Calculated properties

r2SCAN meta-GGA predicts that In2Al2N3Sb (Pm) ((100)-plane biaxial strain: +3%) has a unit-cell parameter a of 5.779 Å, a b lattice parameter of 3.614 Å, a c lattice constant of 6.636 Å, a ρ_calc of 5.361 g/cm^3, a mean nearest-neighbour (NN) spacing of 2.057 Å and a minimum distance from N to its nearest neighbors of 1.855 Å. r2SCAN meta-GGA predicts that VGeAs (I4mm) has a unit-cell parameter a of 3.274 Å, a c lattice constant of 8.212 Å, a ρ_calc of 7.487 g/cm^3 and a mean nearest-neighbour (NN) spacing of 2.597 Å. r2SCAN meta-GGA predicts that Mg2PN3 (Cmc21) has a unit-cell parameter a of 9.723 Å, a b lattice parameter of 5.653 Å, a c lattice constant of 4.707 Å, a ρ_calc of 3.122 g/cm^3, a mean nearest-neighbour (NN) spacing of 1.780 Å and a mean bond length at the P site for 4-fold coordination of 1.653 Å. When it is measured, a = 9.705 Å (powder X-ray diffraction, on the paper's own axes). r2SCAN meta-GGA predicts that Sr6ZrO8 (Fm-3m) (at 4 GPa) has a unit-cell parameter a of 10.03 Å, a ρ_calc of 4.903 g/cm^3, a mean nearest-neighbour (NN) spacing of 2.332 Å, a minimum distance from O to its nearest neighbors of 2.131 Å, a maximum distance from O to its first-shell neighbors of 2.508 Å and a change in cell volume of -3.860 %. r2SCAN meta-GGA gives Ti3Ir2CuGaAl2 (Amm2) a unit-cell parameter a of 2.987 Å, a b lattice parameter of 12.41 Å, a c lattice constant of 7.186 Å, a ρ_calc of 8.920 g/cm^3 and a mean nearest-neighbour (NN) spacing of 2.572 Å. r2SCAN meta-GGA predicts that MgLuAlO4 (Imma) (-1% axial strain in the [010] direction) has a unit-cell parameter a of 5.970 Å, a b lattice parameter of 6.211 Å, a c lattice constant of 8.650 Å, a ρ_calc of 6.010 g/cm^3, a mean nearest-neighbour (NN) spacing of 1.984 Å and a minimum distance from Al to its nearest neighbors of 1.919 Å. HSE06 hybrid DFT gives CsLi2RhCl6 (R-3) (at 6 GPa) a unit-cell parameter a of 5.906 Å, a c lattice constant of 22.26 Å, a ρ_calc of 3.427 g/cm^3, a mean nearest-neighbour (NN) spacing of 2.408 Å and an average distance from the Li site to its 6 nearest neighbors of 2.435 Å. DFT (PBEsol) predicts that ordered Sc0.5Al0.5N (I41/amd) has a unit-cell parameter a of 4.355 Å, a c lattice constant of 8.352 Å, a ρ_calc of 4.191 g/cm^3, a mean nearest-neighbour (NN) spacing of 2.037 Å, a minimum distance from Al to its nearest neighbors of 1.990 Å and a maximum distance from Al to its first-shell neighbors of 2.180 Å. HSE06 hybrid DFT predicts that LiGaSSe (I212121) (-3% biaxial strain in the (010) plane) has a unit-cell parameter a of 5.485 Å, a b lattice parameter of 5.948 Å, a c lattice constant of 10.27 Å, a ρ_calc of 3.722 g/cm^3, a mean nearest-neighbour (NN) spacing of 2.345 Å and a maximum distance from Ga to its first-shell neighbors of 2.394 Å. r2SCAN meta-GGA predicts that GaAl2Sb3 (P3m1) has a unit-cell parameter a of 4.362 Å, a c lattice constant of 10.68 Å, a ρ_calc of 4.614 g/cm^3, a mean nearest-neighbour (NN) spacing of 2.667 Å, a minimum distance from Al to its nearest neighbors of 2.671 Å and a maximum distance from Al to its first-shell neighbors of 2.680 Å. r2SCAN+rVV10 gives Hf3S5Te (P31m) a unit-cell parameter a of 6.380 Å, a c lattice constant of 6.237 Å, a ρ_calc of 6.218 g/cm^3 and a mean nearest-neighbour (NN) spacing of 2.572 Å. r2SCAN meta-GGA predicts that Ag2HgGeTe4 (I-4) (+0.75% biaxial strain in the (001) plane) has a unit-cell parameter a of 6.470 Å, a c lattice constant of 12.41 Å, a ρ_calc of 6.389 g/cm^3, a mean nearest-neighbour (NN) spacing of 2.697 Å, a minimum distance from Ge to its nearest neighbors of 2.628 Å and a maximum distance from Ge to its first-shell neighbors of 2.628 Å. r2SCAN meta-GGA gives ZrNbGa (I4/mmm) a unit-cell parameter a of 3.859 Å, a c lattice constant of 15.23 Å, a ρ_calc of 7.436 g/cm^3, a mean nearest-neighbour (NN) spacing of 2.782 Å and a mean bond length at the Ga site for 9-fold coordination of 2.815 Å. r2SCAN+D3(BJ) predicts that 2H-tungsten disulfide (+3% axial strain in the [11-20] direction) has a unit-cell parameter a of 3.176 Å, a c lattice constant of 12.34 Å, a ρ_calc of 7.502 g/cm^3, a mean nearest-neighbour (NN) spacing of 2.396 Å, a minimum distance from S to its nearest neighbors of 2.396 Å and a maximum distance from S to its first-shell neighbors of 2.422 Å. Experimentally, unstrained WS2 (C7, P63/mmc) has a = 3.16, c = 12.3 Å. Experimentally, unstrained WS2 (tungstenite, hexagonal, P63/mmc) has a density of 7.5 g/cm³ (283 K). r2SCAN meta-GGA predicts that α-zinc pyrovanadate (C2/c) (-1.5% axial strain in the [001] direction) has a unit-cell parameter a of 7.476 Å, a b lattice parameter of 8.319 Å, a c lattice constant of 9.946 Å, a ρ_calc of 3.973 g/cm^3, a mean nearest-neighbour (NN) spacing of 1.740 Å and a minimum distance from Zn to its nearest neighbors of 1.939 Å. In the lab, Zn2V2O7 (alpha, monoclinic, C2/c) shows a = 7.428, b = 8.329, c = 10.089 Å (300 K, powder XRD, on the paper's own axes). HSE06+D3 gives Sb2S2Se (R-3m) (-0.75% biaxial strain in the (0001) plane) a unit-cell parameter a of 3.878 Å, a c lattice constant of 28.94 Å, a ρ_calc of 5.109 g/cm^3, a mean nearest-neighbour (NN) spacing of 2.705 Å, a minimum distance from Se to its nearest neighbors of 2.950 Å and a maximum distance from Se to its first-shell neighbors of 2.950 Å.